Compound  Space group  Functional  Result  experimental value
GeIn₂N₄Zn  I4̄, no. 82  r2SCAN+rVV10  shear modulus 73 GPa; Young's modulus 191 GPa  -
AlO₄Ta  I4₁/a, no. 88  DFT (r2SCAN)  volume 9.6 Å³/atom  AlO4Ta (C2/m): volume 11.73 Å³/atom (diffraction)